monoclinic Ti₂Rb₂Se₅ (space group C2/m, monoclinic); r2SCAN+rVV10; net spin moment: 0.00 Bohr magnetons per atom
tetragonal ZnSm₂Sb₄ (space group P4̄m2, tetragonal); r2SCAN+rVV10 (remark: 4f moments left out); net spin moment: 0.00 Bohr magnetons per atom
tetragonal SnAl₂Ti₅ (space group I4/mmm, tetragonal); GGA-PBEsol; net spin moment: 0.00 Bohr magnetons per atom
tetragonal SnGa₃Ba (space group I4mm, tetragonal); r2SCAN+rVV10; net spin moment: 0.00 Bohr magnetons per atom
tetragonal NbO₅As (space group P4/n, tetragonal); r2SCANh; net spin moment: 0.00 Bohr magnetons per atom
monoclinic LiCoPO₄ (lithium cobalt phosphate) (space group Cc, monoclinic); r2SCAN+U; net spin moment: 0.00 Bohr magnetons per atom [measured: LiCoPO4 (olivine, orthorhombic, Pnma): saturation moment per atom 0.5143 μB (along b, pulsed-field magnetization)]
TbRhPb (space group P-62m); r²SCAN (remark: 4f moments left out); net spin moment: 0.00 Bohr magnetons per atom
cubic Ru₂TaY (space group Fm3̄m, cubic); r²SCAN; net spin moment: 0.00 Bohr magnetons per atom
cubic GaIrV₆ (space group Pm3̄, cubic); r²SCAN; net spin moment: 0.00 Bohr magnetons per atom
tetragonal Nb₄TiC₄ (space group I4/m, tetragonal); GGA-PBEsol; net spin moment: 0.00 Bohr magnetons per atom
alpha-Sr2VO4 (space group I4/mmm); r²SCAN (remark: the magnetic order is undecided); net spin moment: 0.14 Bohr magnetons per atom
monoclinic PdNi₁₅Sr₁₆O₄₈ (space group Cm, monoclinic); r2SCAN+U; net spin moment: 0.00 Bohr magnetons per atom
Ba3Sc2F12 (space group P4/mbm); r2SCAN+rVV10; net spin moment: 0.00 Bohr magnetons per atom
orthorhombic Sc₂AsS (space group Pnma, orthorhombic); r²SCAN; net spin moment: 0.00 Bohr magnetons per atom
rhombohedral Ti₅CN₄ (space group R3̄m, rhombohedral); r²SCAN; net spin moment: 0.00 Bohr magnetons per atom
monoclinic GaCsP (space group C2/m, monoclinic); r2SCAN+rVV10; net spin moment: 0.00 Bohr magnetons per atom
Sr2ZrN2 (space group P-3m1); vdW-DF-cx; net spin moment: 0.00 Bohr magnetons per atom
monoclinic RuMgO₄ (space group P2/c, monoclinic); r²SCAN; net spin moment: 0.00 Bohr magnetons per atom
OsBe7Ge8As16 (space group P1); r²SCAN; net spin moment: 0.00 Bohr magnetons per atom
LaNi2P2 (space group I4/mmm); GGA-PBEsol; net spin moment: 0.00 Bohr magnetons per atom
tetragonal Mo₂WO₆ (space group P4₂/mnm, tetragonal); r²SCAN; net spin moment: 0.00 Bohr magnetons per atom
Sb(BF4)F4 (space group Cmcm); r²SCAN; net spin moment: 0.00 Bohr magnetons per atom
monoclinic Ga₁₁Nb₁₈Mg (space group C2, monoclinic); r²SCAN; net spin moment: 0.00 Bohr magnetons per atom
tetragonal Ga₄AgCu₁₅ (space group P4/mmm, tetragonal); r²SCAN; net spin moment: 0.00 Bohr magnetons per atom